[DFT (r2SCAN)] cubic thorium nitride fluoride (ThNF) (space group F-43m): formation energy per atom = -3.0 eV atom⁻¹
[r²SCAN+rVV10] trigonal Sn5Sb2Se8 (space group P-3m1): volume per atom = 27 Å^3/atom
[PBE0] α-sodium aluminate (space group R-3m): formation energy per atom = -2.6 eV atom⁻¹ [experiment: NaAlO2 (Pna21): formation enthalpy -1136 kJ/mol (298 K)]
[DFT (r2SCAN)] EuGaBS4 (space group P2): volume per atom = 21 Å^3/atom
[DFT-PBE] hexagonal GdPtSn (space group P-62m): calculated band gap = 0.0 eV
[r²SCAN+U] Cs2CoSiO5 (space group R3m): density = 3.62 g/cm³, energy relative to competing phases = 123 meV/atom
[DFT (r2SCAN)] rhombohedral Ag2Bi2SeS3 (space group R-3m): density = 7.28 g/cm³, energy relative to competing phases = 16 meV/atom, cohesive energy of the solid = 3.02 eV atom⁻¹
[HSEsol] orthorhombic TlBaPO4 (space group Pnma): calculated minimum direct energy gap = 5.48 eV, calculated Eg (with SOC) = 4.95 eV, density = 6.59 g/cm³, energy relative to competing phases = 12 meV/atom
[r²SCAN+rVV10] tetragonal TlAgTe2 (space group P4/nmm): density = 8.02 g/cm³, energy relative to competing phases = -4 meV/atom, cohesive energy of the solid = 2.82 eV atom⁻¹, N(EF) = 0.41 per eV per atom
[r²SCAN+rVV10] orthorhombic GdZnAlTe4 (space group Pnma) (remark: the magnetic order is undecided): maximum on-site magnetic moment = 7.02 Bohr magnetons, magnetisation μ0M = 0.00 T, min(E_non-FM) − EFM = 0.0 meV per magnetic atom
[hybrid DFT (HSE06)] hexagonal KMnH3 (space group P6_3/mmc): calculated band gap = 2.4 eV
[DFT-PBE] monoclinic bismuth vanadate (BiVO4) (space group Cm): density = 4.37 g/cm³, energy relative to competing phases = 65 meV/atom, cohesive energy of the solid = 5.32 eV atom⁻¹ [experiment: BiVO4 (pucherite, Pbcn): density 6.69 g/cm³]
[hybrid DFT (HSE06)] Na2ZnS2 (space group P-4m2): net magnetization = 0.0 Bohr magnetons per atom
[hybrid DFT (HSE06)] orthorhombic Li2CdSnS4 (space group Pmn2_1): calculated band gap = 3.1 eV [experiment: band gap 3.26 eV (powder, diffuse reflectance)]
[DFT (r2SCAN)] tetragonal YZnSi (space group I4_1md): shear modulus of elasticity = 68 GPa, E-modulus = 164 GPa
[DFT (r2SCAN)] trigonal Rb2Fe5O9 (space group P-3m1): volume per atom = 13 Å^3/atom
[r²SCAN+U] FeSiO4 (space group I-4): maximum on-site magnetic moment = 3.17 Bohr magnetons, magnetisation μ0M = 0.00 T, min(E_non-FM) − EFM = -8.1 meV per magnetic atom
[DFT (r2SCAN)] CsAgCoF5 (space group C2/c): formation energy per atom = -2.2 eV atom⁻¹
[DFT (r2SCAN)] monoclinic LiGd2MoO6 (space group C2/m): formation energy per atom = -2.9 eV atom⁻¹
[r²SCAN+rVV10] rhombohedral CsNa2Au3As2 (space group R-3m): density = 7.62 g/cm³, cohesive energy of the solid = 3.06 eV atom⁻¹
[r²SCAN+rVV10 fit to orders, mean field] trigonal Hg3MnS2F6 (space group P-3m1): mean-field Néel temperature T_N from energy mapping = 3 K
[hybrid DFT (HSE06)] rhombohedral CuCoF6 (space group R-3): volume per atom = 11 Å^3/atom
[r²SCAN+rVV10] orthorhombic LiCaN (space group Pnma): bulk elastic modulus = 77 GPa
[r²SCAN+rVV10] hexagonal zirconium dibromide (ZrBr2) (space group P6_3/mmc): calculated electronic band gap of an unsupported layer = 1.03 eV
[DFT-PBE] cubic GdPd2Sn (space group Fm-3m), compare: structure: DFT-PBE atomic volume = 20.04 Å^3/atom, ΔEf (PBE) = -0.825 eV atom⁻¹, max. atomic moment μ_max (PBE) = 6.97 Bohr magnetons
[DFT (r2SCAN)] trigonal ordered Hg0.2Cd0.8 (space group P-3m1): volume per atom = 23 Å^3/atom
[r²SCAN+D4] monoclinic (C2H8N)2(Br2)Br2 (space group C2/m): calculated minimum direct energy gap = 2.56 eV
[DFT (r2SCAN)] β-tellurium trioxide: electronic contribution to the dielectric constant from r2SCAN = 4.54
[DFT-PBE] rhombohedral Sr2Pt3O8 (space group R-3m): density = 7.73 g/cm³, energy relative to competing phases = -63 meV/atom, cohesive energy of the solid = 4.78 eV atom⁻¹
[r²SCAN+rVV10] triclinic La6PtI10 (space group P-1): net magnetization = 0.0 Bohr magnetons per atom
[HSEsol] hexagonal Sr3AsS2 (space group P-62m): formation energy per atom = -1.9 eV atom⁻¹
[r²SCAN+U] orthorhombic Ca4Mn3O8 (space group F222): density = 4.00 g/cm³, energy relative to competing phases = 113 meV/atom